Calculated properties

At the r2SCAN level, trigonal IrRhSrO6 (space group P-31c, No. 163) shows an average volume per atom of 13.9 A^3/atom. At the r2SCAN level, cubic MnZr (space group Pm-3m, No. 221) (no spin) shows an average volume per atom of 16.0 A^3/atom. At the r2SCAN+rVV10 level, BaMnO2 (space group I-42d) shows an average volume per atom of 16.1 A^3/atom. According to r2SCAN, perovskite FeCaO3 (space group Pnma, No. 62) has an average volume per atom of 10.5 A^3/atom. At the HSE06 level, tetragonal GaInCdTe4 (space group I-4, No. 82) shows an average volume per atom of 34.3 A^3/atom. At the PBE level, cubic VKF3 (space group Pm-3m, No. 221) shows an average volume per atom of 14.5 A^3/atom. According to r2SCAN, monoclinic V3Cr2TlS8 (space group Cm, No. 8) has an average volume per atom of 18.4 A^3/atom. According to r2SCAN, hexagonal PtYSi (space group P63/mmc, No. 194) has an average volume per atom of 20.0 A^3/atom. At the r2SCAN level, tetragonal CuNi5Mg2B (space group I4/mmm, No. 139) shows an average volume per atom of 11.3 A^3/atom. According to PBE, hexagonal V3CrN4 (space group P-6m2, No. 187) (no spin) has an average volume per atom of 8.5 A^3/atom. At the PBE level, cubic NiTi6Te (space group Pm-3, No. 200) shows an average volume per atom of 16.4 A^3/atom. At the PBE level, silica sodalite (SiO2) (space group Im-3m, No. 229) shows an average volume per atom of 20.3 A^3/atom. Measurements on SiO2 (P3221) find a volume of 12.56 Å³/atom (298 K, diffraction). According to r2SCAN, rhombohedral CuBa2O2Cl (space group R-3m, No. 166) has an average volume per atom of 25.0 A^3/atom. Measurements on it find a volume of 24.99 Å³/atom (diffraction). At the r2SCAN level, cubic Al2CoRe (space group Fm-3m, No. 225) shows an average volume per atom of 12.9 A^3/atom. According to r2SCAN, tetragonal OsSmLi (space group P4/nmm, No. 129) (no spin) has an average volume per atom of 21.4 A^3/atom. According to r2SCAN, monoclinic ReMgO4 (space group C2/m, No. 12) has an average volume per atom of 10.7 A^3/atom. At the HSE06 level, bridgmanite (MgSiO3) (space group Pnma, No. 62) shows an average volume per atom of 8.1 A^3/atom. In the lab, MgSiO3 (Pnma) shows a volume of 8.12 Å³/atom (diffraction). According to HSE06, Ca2TiGeO6 (space group P21/c) has an average volume per atom of 10.7 A^3/atom. According to r2SCAN, cubic OsZrTe (space group F-43m, No. 216) has an average volume per atom of 21.1 A^3/atom. According to r2SCAN, Th2Fe17 (space group R-3m) has an average volume per atom of 14.1 A^3/atom. Measurements on it find a volume of 13.95 Å³/atom (diffraction). According to r2SCAN+rVV10, rhombohedral SnNaCl3 (space group R3c, No. 161) has an average volume per atom of 28.3 A^3/atom. According to r2SCAN, monoclinic TiSr2O4 (space group P21/m, No. 11) has an average volume per atom of 16.6 A^3/atom. As measured, TiSr2O4 (I4/mmm) has a volume of 13.58 Å³/atom (diffraction). At the r2SCAN+rVV10 level, rhombohedral La3Rb2AsS4 (space group R-3m, No. 166) shows an average volume per atom of 30.2 A^3/atom. According to r2SCAN, Ce2Mg3Al7C8 (space group P3m1) has an average volume per atom of 12.7 A^3/atom. At the r2SCAN+rVV10 level, tetragonal CoCu2S2 (space group I-4m2, No. 119) shows an average volume per atom of 15.2 A^3/atom. At the r2SCAN level, KRa2CuO4 (space group I4/mmm) shows an average volume per atom of 18.0 A^3/atom. At the PBEsol level, trigonal Sn3V3CsSb2 (space group P3m1, No. 156) shows an average volume per atom of 26.8 A^3/atom. According to r2SCAN, cubic AlRhCoTa (space group F-43m, No. 216) has an average volume per atom of 14.1 A^3/atom. At the PBE level, LuBi2O4Br (space group P4/mmm) shows an average volume per atom of 17.6 A^3/atom. Experimentally, LuBi2O4Br (P4/mmm) has a volume of 16.82 Å³/atom (diffraction). According to r2SCAN, IrSn2 (space group Fm-3m) has an average volume per atom of 21.5 A^3/atom. Experimentally, it has a volume of 21.22 Å³/atom (diffraction). At the r2SCAN+D4 level, cubic Hg3Te2Br2 (space group I213, No. 199) shows an average volume per atom of 32.0 A^3/atom. Experimentally, it has a volume of 31.01 Å³/atom (diffraction). According to r2SCAN, monoclinic Ni2BaP4 (space group C2/m, No. 12) (no spin) has an average volume per atom of 17.7 A^3/atom.